MS2 run on Li2NiSiO4 in Fmm2 finished: magnetic moment = 0.00 Bohr magnetons per atom
DFT-PBE run on Cu7In3 in C2, +2% uniaxial strain along [010] finished: average volume per atom = 15.1 A^3/atom; vs expt.: unstrained Cu7In3 (P-1): volume 14.67 Å³/atom (diffraction)
PBE+D3(BJ) run on InSbNP in P3m1 finished: calculated energy gap = 0.24 eV
DFT-PBE run on γ′-Ni3Al in Pm-3m (remark: doubtful: it includes the strain energy of another functional's geometry) finished: E_form = -0.42 eV atom⁻¹; vs expt.: formation enthalpy -153 kJ/mol (298 K, Knudsen effusion mass spectrometry)
GW (G0W0@PBE) run on YScAlN₃ in P3m1 finished: calculated energy gap = 1.03 eV
DFT-PBEsol run on Ge₂SSe, two-dimensional crystal, +1% uniaxial strain in its plane, at right angles to a shortest lattice vector finished: strain energy per atom = 0.204 meV per atom, uniaxial stress (tension positive) = 0.169 N/m
PBE+D3 run on 2H-AuAlO₂, -1% biaxial strain in the (0001) plane finished: calculated E_g^dir = 1.815 eV
DFT-PBE run on ScInGa2O6 in R3, +0.8% biaxial strain in the (0001) plane finished: lowest zone-centre optic mode frequency (negative when imaginary) = 131.6 cm⁻¹, average ε_∞ = 4.760, isotropically averaged refractive index n(λ → ∞) = 2.182, double refraction (n_e − n_o) = -0.080